DFT results

[rVV10] beta-titanium tribromide (P6₃/mcm, No. 193), under 1 GPa: average volume per atom = 27 Å³ per atom; vs observed: TiBr3 (R-3) at ambient pressure: volume = 28.21 Å³/atom (diffraction)
[BEEF-vdW] FeMn₂Zn (P4/mmm, No. 123): N(E) within ~0.2 eV of E_F = 0.963 states/eV per atom, ⟨v_F⟩ = 2.246 10⁵ m/s, spin polarization P close to the Fermi level = 21.24 %, maximum local spin moment = 2.551 μ_B